DFT results

| crystal | symmetry | system | theory | remark | volume [Å³ per atom] | experiment |
|---|---|---|---|---|---|---|
| Hf₄TeSe₃ | C2, monoclinic | - | PET-OMat-S (machine-learned potential) | - | 21 | - |
| indium aluminum gallium telluride In₂AlGaTe₄ | C2, monoclinic | - | LDA | - | 30 | - |
| ScAl5N6 | P3m1 | +3% biaxial strain in the (0001) plane | PBEsol | - | 11 | - |
| cobalt platinum silicide CoPtSi₂ | Pmc2₁, orthorhombic | - | PBEsol | - | 13 | - |
| laitakarite (Bi₄Se₂S) | - | at 4.5 GPa | LDA | - | 26 | - |
| Ni-In compound Ni₃In | Pm3̄m, cubic | uniaxial strain ∥ [001]: +1.2% | PBEsol | - | 13 | - |
| SnCs₂Cl₂Br₂ | I4/mmm, tetragonal | - | PBEsol | - | 39 | - |
| InSb₂O₄Br | P4/mmm, tetragonal | - | r2SCANh | - | 16 | - |
| Sc-Ru-In compound Sc₂RuIn | P4/mmm, tetragonal | at 6 GPa | r2SCAN | - | 18 | Sc2RuIn (P4/mmm) at ambient pressure: volume 19.23 Å³/atom (293 K, diffraction) |
| Sc-Au-Zn compound ScAu₄Zn | P1̄, triclinic | - | HSE03 | - | 18 | - |
| In2AlN3 | P-3m1 | +0.8% biaxial strain in the (0001) plane | PET-MAD-S 1.6 (machine-learned potential) | - | 11 | - |
| Ta4VCN4 | P3m1 | - | PBEsol | - | 10 | - |
| SnGe5C2 | Cmm2 | at 8 GPa | LDA | - | 16 | - |
| Nb3Ru | P4/mmm | - | SCAN+rVV10 | - | 16 | - |
| Zr3TiAg4In4 | P-43m | - | r2SCAN | - | 22 | - |
| TiBrCl₂ | P1, triclinic | - | rVV10 | - | 25 | - |
| L12 SnNi₃ | Pm3̄m, cubic | under biaxial strain of +1.5% in the (001) plane | revTPSS | - | 13 | unstrained SnNi3 (Pm-3m): volume 13.03 Å³/atom (diffraction) |
| Al₃B₂P₃As₂ | R3m, rhombohedral | under biaxial strain of -0.75% in the (0001) plane | HSE06 | - | 17 | - |
| Ga₄InP₂As₃ | R3m, rhombohedral | - | r2SCAN | - | 23 | - |
| CdAg₂GeS₄ | I4̄2m, tetragonal | - | r2SCAN | - | 23 | - |
| Cu-Co compound CuCo₅ | P6̄2m, hexagonal | - | HSE06 | - | 12 | - |
| RhBaSiO₆ | P312, trigonal | - | PBEsol | doubtful | 14 | - |
| francium barium fluoride FrBaF₃ | Pm3̄m, cubic | - | PBEsol | - | 25 | - |
| indium selenide In₂Se | P3̄m1, trigonal | - | r2SCAN | - | 27 | - |
| titanium niobium ruthenium nitride TiNb₂RuN₄ | Pmm2, orthorhombic | - | PET-OMAD-S (machine-learned potential) | - | 11 | - |
| Ca-La-Rh-Pt compound CaLaRhPt | Amm2, orthorhombic | - | PBEsol | - | 22 | - |
| magnesium indium bromide MgInBr₃ | Pm3̄m, cubic | - | SevenNet-0 (machine-learned potential) | - | 30 | MgInBr3 (Pnma): volume 28.69 Å³/atom (diffraction) |
| D03 Fe₃Ge | - | uniaxial strain ∥ [111]: +2.4% | r2SCAN+rVV10 | - | 12 | unstrained Fe3Ge (P63/mmc): volume 12.21 Å³/atom (diffraction) |
| Be2CdZn2Te5 | R3m | - | r2SCAN+SOC | - | 27 | - |
| Ni2As2O7 | C2/m | at 15 GPa | mBEEF | - | 11 | Ni2As2O7 (P1) at ambient pressure: volume 11.44 Å³/atom (295 K, diffraction) |
| SnGeSi6 | Cm | - | MACE-MPA-0 (machine-learned potential) | - | 22 | - |
| A15 IrTi₃ | - | - | PBEsol | - | 15 | volume 15.64 Å³/atom (diffraction) |